Compound	Space group	Case	experiment	Method	Result
HfZrO4	Cmmm	+1.6% uniaxial strain along [001]	-	GGA-PBEsol	softest optical mode frequency at q = 0 (negative if unstable) 106.0 1/cm; relative permittivity εr (electronic contribution, averaged over directions) 4.963; directionally averaged long-wavelength refractive index 2.228
Li2TlSe2	I4/mmm, no. 139	-	-	r²SCAN	cell volume per atom 22.1 Å^3/atom
CaYPS	P4/mmm, no. 123	-0.8% biaxial strain parallel to (100)	-	GGA-PBE	average DOS within approximately ±0.2 eV of the Fermi level 0.029 states/eV per atom
FeSiAs	F-43m	-	-	GGA-PBE	cell volume per atom 14.6 Å^3/atom
MgCdZnSe3	P3m1	on the lattice of MgCdZnS3	-	MS2	hole eff. mass (directional harmonic avg.) 0.371 mₑ
MgHgS2	R3m	-1.6% uniaxial strain along [11-20]	-	DFT-LDA	computed VBM–CBM gap 0.64 eV
CoNi	R-3m, no. 166	-	CoNi (alloy, Fm-3m): ordered moment = 1.8 μB (for Co, neutron diffuse scattering)	revTPSS	average DOS within approximately ±0.2 eV of the Fermi level 1.051 states/eV per atom; Fermi velocity averaged over the Fermi surface 3.552 10⁵ m/s; near-EF spin polarization -71.24 %; largest local spin magnetic moment μ_spin 1.657 μ_B
Ti2PtPdSi4	Pm, no. 6	-1% [010] uniaxial strain	-	r²SCAN	cell volume per atom 14.7 Å^3/atom